1. InGa2AlO6 (space group C2/c): r2SCAN formation energy from the elements -2.30 eV atom⁻¹
2. CaB2C2 (space group I4/mcm): the study of doping limits (r2SCAN, against HSE06's band edges) depth of the n-type pinning level below the bottom of the conduction band -1.89 eV, p-type doping limit relative to the valence band maximum -0.24 eV
3. GeSb4Se7 (space group P-3m1): HSE06+D3 mean atomic volume 24.7 A^3/atom
4. BiSb7F40(1-10) surface (space group P-1): r2SCAN+rVV10 surface energy σ 0.16 J m-2
5. Sr3CrN4 (space group Pbca): HSE06 theoretical direct gap Eg^dir 2.56 eV, theoretical E_gap with SO coupling 2.56 eV
6. SbAsSe3 (space group Pnma), Ge_Sb: the study of a defect in HSE06 (with r2SCAN+rVV10's lattice and size correction) HSE06 donor ionization energy 0.77 eV, EA − E_VBM of the defect (HSE06) 0.23 eV, deepest defect transition level measured from the nearer of the VBM and CBM (HSE06) 0.23 eV
7. Mg2Pd5Cu (space group P4/mmm), (112) surface, slab: large: r2SCAN Ead of H using r²SCAN -0.69 eV, Ead of S using r²SCAN -1.716 eV, r2SCAN-calculated ΔΔE_ads(H − S) 1.02 eV
8. Y2AlVO6 (space group P2_1/c): HSE06 theoretical electronic band gap 2.55 eV
9. PbS2 (space group P63mc): vdW-DF-cx density 6.48 g/cm3, E_hull (compound itself excluded from the hull) 359 meV atom⁻¹, density of states at the Fermi level 0.22 per eV per atom
10. Bi3InO7 (space group C222_1): HSE06 theoretical electronic band gap 0.40 eV
11. potassium metatitanate (K2TiO3) (space group Cmcm): r2SCAN+rVV10 net magnetic moment μ 0.00 μB per atom
12. MnFe5Al6 (space group C2/m): r2SCAN incompressibility 113 GPa
13. Mg3Se2S (space group Cc), Pd_Mg: the study of a defect (r2SCAN+rVV10, against HSE06's band edges) defect formation energy at mid-gap under the most favorable growth conditions 1.89 eV
14. ScGa2 (space group Imma): r2SCAN elongation of the equilibrium morphology 1.05, flatness of the crystal's equilibrium form 1.148, percentage area of the main crystallographic form in the equilibrium habit 42 %, mean specific surface energy of the Wulff polyhedron 1.14 J m-2, energy of formation of a 5 nm nanocrystal -0.464 eV atom⁻¹, sphericity (Wulff construction) 0.94
15. Ag8PdIn7Te8Se8 (space group C2): r2SCAN+rVV10 incompressibility 42 GPa
16. Sc2Zr3N4 (space group P-3m1): r2SCAN+rVV10 formation energy from the elements -1.92 eV atom⁻¹
17. Rb3AlO3 (space group C2/m): an optimally tuned hybrid (PBE-based) tuned SR EXX fraction 30.4 %, ⟨r²⟩ − ⟨r⟩² of the Wannier function used for tuning 1.33 Å²
18. Rb4AuO4 (space group I4/m), (001) surface: r2SCAN surface energy σ 0.31 J m-2
19. BaSnP (space group P4/nmm): r2SCAN net magnetic moment μ 0.00 μB per atom
20. zirconium(IV) nitride (Zr3N4) (space group Pnma): r2SCAN G 97 GPa, Young modulus 250 GPa [experiment: Zr3N4 (Pnma): Young's modulus 171.5 GPa (film, mean of five paired hardness and modulus readings)]
21. CuGa3As2Te2 (space group P-4m2): r2SCAN+rVV10 formation energy from the elements -0.36 eV atom⁻¹
22. keithconnite (Pd20Te7), (01-12)-oriented surface: the study of adsorption in BEEF-vdW (on RPBE's structures) standard deviation of the hydrogen adsorption energy over the BEEF-vdW ensemble 0.09 eV, BEEF-vdW ensemble standard deviation of the CO adsorption energy 0.14 eV, BEEF-vdW ensemble uncertainty in the adsorption energy difference between H and CO 0.08 eV
23. LiY3Zn2(11-20) surface (space group P-3m1): r2SCAN surface energy σ 1.06 J m-2
24. ordered In1.5Ga0.5O3 (space group R-3), Fe_i: the study of a defect (r2SCAN, against HSE06's band edges) defect formation energy at mid-gap under the most favorable growth conditions -0.39 eV, midgap interstitial formation energy E_form relative to the elemental phase -0.39 eV
25. Nb3Be3Ga2(010) surface (space group Cmcm): r2SCAN E_vac − EF 4.84 eV
26. Zn5Al2S8 (space group I-4m2), interstitial Cu: the study of a defect in DD-RSH-CAM (with r2SCAN's lattice and size correction) deepest defect level from the nearest band edge (DD-RSH-CAM) 0.94 eV
27. ordered CdTe0.75Se0.25 (space group I-42m): r2SCAN+rVV10 density 5.71 g/cm3, E_hull (compound itself excluded from the hull) 7 meV atom⁻¹, atomisation energy per atom 2.49 eV atom⁻¹
28. CaTaPd6(001) surface (space group P4/mmm): r2SCAN (remark: on the Pd side of (001), with the saddle 0.52 eV below the gas) r2SCAN activation energy for H2S dissociation from the gas phase 0.00 eV
29. Sr3Bi2Se6 (space group C2/m): HSE06 theoretical direct gap Eg^dir 1.38 eV, theoretical E_gap with SO coupling 0.96 eV
30. Sc4ZrN5 (space group I4/m): RPBE N adsorption energy (RPBE) 1.02 eV
31. calciotantite (CaTa4O11), Ti_Ta: the study of a defect (r2SCAN, against HSE06's band edges) defect formation energy at mid-gap under the most favorable growth conditions 0.43 eV
32. PbPa15N16 (space group Im-3m): PBEsol incompressibility 225 GPa